Calculated properties

r²SCAN predicts that a (110)-oriented face-centered cubic Rh surface has a WF of 4.49 eV. In the lab, the (110) surface of Rh (Fm-3m) shows a work function of 4.8 eV ((110) face).

r2SCAN+rVV10 gives TaScGe in P4/nmm a largest atomic magnetic moment of 0.25 Bohr magnetons, a net magnetization of 0.12 T, an absolute value of the spin polarization at E_F of 23 % and a magnetic energy difference ΔE = E_other − E_FM (lowest-energy other order) of 7 meV per magnetic atom.

r²SCAN predicts that Bi3La3O11 in Pn-3 has a smallest principal plasma frequency ħω_p of 0.77 eV, an E_p,mid/E_p,max of the three principal plasma energies of 1, a total solar absorptance of a smooth, flat surface of 83 %, a visible light transmittance of a film 10 nm thick of 88 %, a localized surface plasmon resonance quality factor −ε_1/ε_2 at 633 nm of 0.00 and an optical reflectance for 633 nm light of 15 %.

HSE gives Ti2Sc2O7 in Fd-3m a calculated minimum direct band gap of 4.08 eV, a crystallographic density D_x of 4.23 g/cm^3 and a decomposition energy (negative if stable) of 102 meV atom⁻¹.

r²SCAN gives Ca2Ge3O8 in C2/m an ε(0) of 10.3.

r²SCAN predicts that the (311) surface of ZrCu5 in F-43m has a specific surface energy of 1.86 J/m2.

HSEsol gives AgAlTe2 in I-42d (remark: without LO-TO splitting) a top zone-centre optical mode of 324 cm-1.

r²SCAN gives Mg2Si2Sb3P in C2 a crystallographic density D_x of 3.79 g/cm^3, a decomposition energy (negative if stable) of 115 meV atom⁻¹ and a cohesive energy (E_coh) of 3.17 eV/atom.